Computed values

D022 NbPd3 (space group I4/mmm), substitutional Hf impurity at the Pd site (site 1 of 2), 1 in 27 by r2SCAN+SOC → mean density of states in a window of roughly ±0.4 eV centred on EF 0.523 states/eV per atom
CrIr5 (space group Cmmm), (010) facet, 5.7 Å film by r2SCAN+SOC (remark: doubtful: it includes the strain energy of another functional's geometry) → specific surface energy 2.84 J m⁻²
LaPt2Au2 (space group Immm) by vdW-DF → heat of formation -0.65 eV/atom
Hf2Se3Te (space group C2/m), neutral interstitial O, 24-atom cell by DFT-PBEsol → mean density of states in a window of roughly ±0.4 eV centred on EF 0.114 states/eV per atom
Hf2Pt2InSb (space group I-42d), (110) facet, 4.5 Å film by HSEsol → ionization potential (IP) 4.21 eV
A15 V3Pd, substitutional Co impurity at the vanadium site, 1 in 24 by r2SCAN+rVV10 → substitution energy 0.51 eV
TaFe4Zn (space group F-43m), substitutional Sc impurity at the Ta site, 1 in 4 by GAM → substitution energy -0.02 eV
In7GaP4As4 (space group Pmm2), S substituting for As (next to 4 In), 1 in 8 by DFT-HSE06 → calculated widest gap in the density of states around EF 0.801 eV, calculated energy gap between occupied and unoccupied states 0.000 eV
Ag2HgGeS2Te2 (space group Fmm2), (110) facet, 12.0 Å film by DFT-HSE06 (remark: doubtful: it includes the strain energy of another functional's geometry) → specific surface energy 0.18 J m⁻²
lanthanum vanadate (space group P21/c), substitutional Lu impurity at the La site, 1 in 4 by DFT-HSE06 → calculated widest gap in the density of states around EF 5.155 eV, calculated energy gap between occupied and unoccupied states 5.155 eV; vs experiment: LaVO4 (P21/c): optical gap 3.4 eV (roughly, from a Tauc plot that assumes an indirect gap, at room temperature, by diffuse reflectance, on a polycrystal)
AgNiO2 (space group C2/m), (100) surface, 5.2 Å film by DFT-HSE06 (remark: doubtful: this k-mesh is coarse for a metal) → CBM depth below vacuum 4.63 eV
W5RuIr4 (space group P4/mmm), (101) facet, 10.9 Å film by DFT-HSE06 → calculated VBM–CBM gap 0.00 eV
chalcopyrite BeGeAs2, (110) facet, 15.3 Å film by DFT-r2SCAN → specific surface energy 0.94 J m⁻²
VSnO2 (space group R-3m), (11-20) facet, 7.6 Å film by DFT-r2SCAN → mean NN distance 1.988 Å, slab thickness d between the centres of the outermost atoms 6.439 Å, shortest interatomic distance 1.800 Å
Mo2WAl (space group P4/mmm) by OFR2 → mean density of states in a window of roughly ±0.4 eV centred on EF 0.902 states/eV per atom
La6IrSn2 (space group P-62m) by DFT-PBEsol → V/N 29.8 A^3/atom
Ti3Cu4Si2 (space group P-62m) by DFT-r2SCAN → V/N 13.5 A^3/atom
ScTeI, substitutional S impurity at the Te site in a sheet, 1 in 12 by DFT-r2SCAN (remark: doubtful) → CBM depth below vacuum 4.37 eV
La4BBrCl4 (space group C2/m), (100) facet, 8.6 Å film by DFT-HSE06 → calculated VBM–CBM gap 0.00 eV
V3Pd4 (space group P6/mmm), neutral vanadium-site vacancy, 28-atom cell, Pd-rich by DFT-HSE06 (remark: doubtful: it includes the strain energy of another functional's geometry) → energy of formation 1.12 eV
HfZrCTe (space group P63mc), neutral Hf antisite on the Zr site, 32-atom cell by DFT-PBEsol → mean density of states in a window of roughly ±0.4 eV centred on EF 0.254 states/eV per atom
Ti2Rh3Cu (space group P-3m1), (10-10) surface, 3.7 Å film by PET-OMat-S (machine-learned potential) → specific surface energy 2.10 J m⁻²
CoPdP (space group P4/nmm), (100) facet, 7.1 Å film by MACE-MPA-0 (machine-learned potential) → specific surface energy 1.54 J m⁻²
Ga4PSb3 (space group R3m), In substituting for Ga (site 1 of 4), 1 in 16 by DFT (LDA) → mean density of states in a window of roughly ±0.4 eV centred on EF 0.070 states/eV per atom